Computed values

- tetragonal Ag₄WO₄ (I4/mmm, tetragonal), (001)-oriented surface, d_slab = 9.7 Å: revTPSS (remark: doubtful: it includes the strain energy of another functional's geometry) surface energy 0.29 J/m²
- InSn, slab cut parallel to the (010) plane, parent-cubic {110} orientation, with a thickness of about 10 Å: WC (remark: doubtful) density of states within about 0.2 eV of the Fermi level 0.512 states/eV per atom
- B1 gallium mononitride: PBEsol+D3 calculated smallest direct gap 2.735 eV [experiment: GaN (wurtzite, P63mc): band gap = 3.39 eV (298 K)]
- Ta3Nb3S4O4 (Pm): rSCAN density of states within about 0.4 eV of the Fermi level 0.364 states/eV per atom
- trigonal Mo₂Se₃Te (P3m1, trigonal), neutral Se-on-Mo antisite defect (next to 6 Se), 24-atom simulation cell, with respect to the elemental phases: LDA (remark: doubtful: it includes the strain energy of another functional's geometry) formation energy 4.58 eV
- rhombohedral SnSi₄C₃Ge₂ (R3m, rhombohedral), Sb incorporated on the Ge sublattice (site 1 of 2), 1-in-8 replacement: r²SCAN density of states within about 0.4 eV of the Fermi level 0.136 states/eV per atom
- güggenite (MgCu₂O₃), (100)-oriented surface, d_slab = 6.0 Å: MACE-MPA-0 (machine-learned potential) surface energy 0.85 J/m²
- Sc2InN3 (P-3m1): HSE06+D3(BJ)-ATM calculated smallest direct gap 3.385 eV
- lithium gallium disulfide (LiGaS₂), slab cut parallel to the (11-20) plane, ~8 Å thick, indexed on the ordered crystal's axes, outermost S replaced by Te: PBE+D3(BJ) electron affinity 4.04 eV
- orthorhombic NaAlAsI (Fmmm, orthorhombic), (110)-oriented surface, d_slab = 14.7 Å: HSE06@PBE calculated smallest direct gap 1.331 eV
- face-centered tetragonal indium metal, (100)-oriented surface, d_slab = 6.7 Å: WC work function 4.09 eV [experiment: In (tetragonal, I4/mmm): work function = 4.12 eV]
- SrCaZrRuO6 (I-4): r²SCAN (remark: doubtful: it includes the strain energy of another functional's geometry) energy of mixing from Sr2ZrRuO6 and Ca2ZrRuO6 in the I4/m structure 5.116 meV/atom
- orthorhombic Na₂Mg₂SbAs (Pmma, orthorhombic): HSE06 calculated smallest direct gap 1.712 eV
- monoclinic Mg₂Cd₂TeSe₃ (C2, monoclinic): PBEsol mean electron effective mass 0.13 electron masses
- monoclinic Mo₃S₄Te₂ (Cm, monoclinic): MACE-MPA-0+D3(BJ) (machine-learned potential) lowest optical phonon at the zone centre (negative if imaginary) 95.65 cm⁻¹
- Ba4SnPbO8 (P2/m): PBE formation energy -2.11 eV per atom
- trigonal MgCdSe₂ (P3m1, trigonal), (11-20)-oriented surface, d_slab = 6.5 Å: PBE+D3 electron affinity 3.80 eV
- GeS (R3m), neutral Ge vacancy, 32-atom cell, S-rich: optB88-vdW (remark: doubtful: it includes the strain energy of another functional's geometry) formation energy -0.21 eV
- orthorhombic Ga₂SeS (Pmn2₁, orthorhombic), (100)-oriented surface, d_slab = 3.7 Å: HSE06@PBE ionization potential 6.24 eV
- hexagonal boron nitride (BN) (P-6m2, hexagonal), ultrathin sheet, 1-layer-thick film: HSE06@PBE calculated band gap 5.65 eV [experiment: BN (P-6m2): optical gap = 6.1 eV (film, 1 layer, 10 K, deep-UV reflectance and photoluminescence)]
- monoclinic Au₃CuSn₄ (C2/m, monoclinic): SevenNet-0 (machine-learned potential) bulk modulus 70 GPa
- monoclinic GeSiO₄ (P2₁/c, monoclinic), (010)-oriented surface, d_slab = 6.6 Å: PBEsol (remark: doubtful: it includes the strain energy of another functional's geometry) surface energy 1.13 J/m²
- W₂MoS₄Se₂, ultrathin sheet: r²SCAN mean electron effective mass 0.39 electron masses
- Na3AlP2 (Ibam), Te substituting for P, 6.25% Te: r²SCAN (remark: doubtful: the moment doesn't fit the electron count, so bands are partly filled on this k-mesh) net spin moment of the cell 0.500 μB, largest spin moment on one atom 0.031 μB